DFT results

Task: estimate the HSEsol result for Y4HfZrSi2O14 [Cm, monoclinic].
Answer: theoretical E_gap 6.33 eV

Task: estimate the GGA-PBEsol result for Cd4HgTe5 [Imm2] (+0.5% uniaxial strain along [100]).
Answer: hole effective mass (harmonic mean over directions) 0.079 mₑ, energy difference ΔE with respect to the unstrained lattice 0.083 meV per atom and σ (uniaxial, tension positive) 0.199 GPa

Q: What does PBE+D3(BJ)-ATM give for alpha-cristobalite SiO2 [P41212] (remark: without LO-TO splitting)?
A: The ω_max(Γ) is 1146 cm-1.
When it is measured, the highest zone-centre phonon is 1196 cm⁻¹ (powder, infrared spectroscopy).

Task: estimate the r²SCAN result for cubic perovskite NaMgF3.
Answer: VRH shear modulus G 48.33 GPa, Young's modulus (Voigt–Reuss–Hill average) 120.5 GPa, relative energy vs. the Pnma polymorph 50.52 meV per atom, Voigt-Reuss-Hill Poisson ratio ν_VRH 0.246 and isotropic aggregate VP 6.981 km s⁻¹
In the lab, NaMgF3 (Pnma) shows a shear modulus of 46.7 GPa (single crystal, Brillouin spectroscopy).

Q: What does MACE-MPA-0 (machine-learned potential) give for Ca4CSI2 [C2/m, monoclinic]?
A: The E_f is -1.19 eV atom⁻¹.

Task: estimate the GGA-PBE result for a free-standing 2D crystal of W2S3Se (remark: doubtful).
Answer: CBM depth below vacuum 3.32 eV

Q: What does revPBE+D3(BJ) give for ZnGeN2 [R3m, rhombohedral]?
A: The lowest q = 0 optical phonon frequency ν_opt (minus sign if imaginary) is 116.6 cm-1.

Task: estimate the rev-vdW-DF2 result for Mo3ReS8 [Pmm2] (-0.8% biaxial strain in the (010) plane).
Answer: average volume per atom 17.5 A^3/atom

Task: estimate the GGA-PBE result for Sr2HfMnO6 [P4/mmm] (at 20 GPa) (remark: not the ground state; doubtful).
Answer: D(E) averaged from about 0.2 eV below to about 0.2 eV above EF 0.082 states/eV per atom and degree of spin polarisation around EF 99.90 %

Q: What does PET-MAD-S 1.6 (machine-learned potential) give for HfZr2N3 [I4/mmm, tetragonal] ((100) biaxial strain, ε = -1%)?
A: The energy difference ΔE with respect to the unstrained lattice is 3.120 meV per atom and the average in-plane normal stress (+ tensile, − compressive) is -4.234 GPa.

Task: estimate the r²SCAN result for Sr2ZrSnO6 [P4/mmm, tetragonal].
Answer: E_f -3.05 eV atom⁻¹

Task: estimate the r²SCAN result for SrCaTi2O6 [P4/mmm, tetragonal].
Answer: density ρ 4.520 g/cm3, ⟨dNN⟩ 2.096 angstrom, lattice constant a 3.886 angstrom, c lattice constant 7.769 angstrom and average distance from the Sr site to its 12 nearest neighbors 2.768 angstrom

Q: What does rev-vdW-DF2 give for Ge2SbGaTe5 [P3m1, trigonal] ((0001) biaxial strain, ε = +3%)?
A: The lattice constant a is 4.320 angstrom, the c lattice constant is 16.15 angstrom, the density ρ is 6.201 g/cm3, the ⟨dNN⟩ is 2.959 angstrom, the shortest Sb–neighbor distance in the first coordination shell is 3.026 angstrom and the longest Sb–neighbour distance in the first coordination sphere is 3.216 angstrom.

Q: What does GW (G0W0@PBE) give for MgPbSSe [R3m, rhombohedral]?
A: The theoretical minimum direct energy gap is 1.700 eV.

Q: What does LDA give for a sheet of GaGeTe?
A: The CBM depth below vacuum is 4.13 eV.

Q: What does GGA-PBEsol give for rock-salt SnP [Fm-3m] (+4.5% uniaxial strain along [001], other dimensions held)?
A: The lowest q = 0 optical phonon frequency ν_opt (minus sign if imaginary) is -99.81 cm-1.